First-principles data

Ta₂V₃B₁₀ (P6/mmm, hexagonal)
functional: DFT-PBE
net magnetic moment: 0.00 μB/atom

PbLuAgF6 (P-6)
functional: PBE0
net magnetic moment: 0.00 μB/atom

CsPt3Tl (P-3m1)
functional: DFT-r2SCAN
net magnetic moment: 0.00 μB/atom

Ba₂CrNbO₆ (R-3m, rhombohedral)
functional: DFT-r2SCAN
net magnetic moment: 0.00 μB/atom

α-CsCl
functional: r²SCAN0
net magnetic moment: 0.00 μB/atom

MnCu4Te2 (R-3m)
functional: r²SCAN+rVV10
net magnetic moment: 0.00 μB/atom

Cs₂MgPd₃Tl₄ (R-3m, rhombohedral)
functional: DFT-r2SCAN
net magnetic moment: 0.00 μB/atom

NaAgMoO4 (Cmcm)
functional: DFT-r2SCAN
net magnetic moment: 0.00 μB/atom

CsReF₈ (P4/nmm, tetragonal)
functional: DFT-r2SCAN
net magnetic moment: 0.00 μB/atom

Ta₂Ni₂Os (P4/mmm, tetragonal)
functional: DFT-PBE
net magnetic moment: 0.00 μB/atom

LaPtSb (P6₃mc, hexagonal)
functional: DFT-HSE06
net magnetic moment: 0.00 μB/atom

Bi₂TaO₄F₃ (Cm, monoclinic)
functional: r²SCAN+D4
net magnetic moment: 0.00 μB/atom

SrAu4Ga4 (P4/nbm)
functional: DFT-r2SCAN
net magnetic moment: 0.00 μB/atom

PdBiSb (P2₁3, cubic)
functional: DFT-r2SCAN
net magnetic moment: 0.00 μB/atom

Bi₂NiGaO₆ (P4mm, tetragonal)
functional: r²SCAN+U
net magnetic moment: 0.00 μB/atom

Ca₂PtH₅ (Cmmm, orthorhombic)
functional: DFT-r2SCAN
net magnetic moment: 0.00 μB/atom

HfSn2 (P6222)
functional: DFT-r2SCAN
net magnetic moment: 0.00 μB/atom

K₂HgSiO₄ (I-4, tetragonal)
functional: r²SCANh
net magnetic moment: 0.00 μB/atom

Cs₆FeMo₂O₁₀ (P1, triclinic)
functional: DFT-r2SCAN
net magnetic moment: 0.00 μB/atom

Pb3SI3Br (P21/m)
functional: DFT-PBE
net magnetic moment: 0.00 μB/atom

hexagonal Gd(OH)₃
functional: DFT-r2SCAN
net magnetic moment: 0.00 μB/atom
experiment: saturation moment per atom 0.9986 μB (powder, in a saturating field, 2 K, SQUID magnetisation)

Ni4Zn3Ga (P4/mmm)
functional: DFT-r2SCAN
net magnetic moment: 0.00 μB/atom

GaMoO₃ (C2/m, monoclinic)
functional: r²SCAN+U+rVV10
net magnetic moment: 0.00 μB/atom

RbCaRu₄SiAs₃ (I4/mmm, tetragonal)
functional: DFT-r2SCAN
net magnetic moment: 0.00 μB/atom

MgGa (P4/mmm, tetragonal)
functional: DFT-PBE
net magnetic moment: 0.00 μB/atom

K₂Mo₃Se₃ (P-6m2, hexagonal)
functional: DFT-r2SCAN
net magnetic moment: 0.00 μB/atom

Ba₂FeSnO₆ (I4/mmm, tetragonal)
functional: DFT-r2SCAN
net magnetic moment: 0.40 μB/atom

TiV₂O₇ (P2₁/m, monoclinic)
functional: r²SCAN+rVV10
net magnetic moment: 0.00 μB/atom

Ca₄PtAu₂Cd (P4/mmm, tetragonal)
functional: DFT-r2SCAN
net magnetic moment: 0.00 μB/atom

Ag₂WSe₄ (I-42m, tetragonal)
functional: vdW-DF-cx
net magnetic moment: 0.00 μB/atom

La₂CdAl₃ (R-3m, rhombohedral)
functional: DFT-r2SCAN
net magnetic moment: 0.00 μB/atom

RbCrH₄ (R3m, rhombohedral)
functional: DFT-r2SCAN
net magnetic moment: 0.00 μB/atom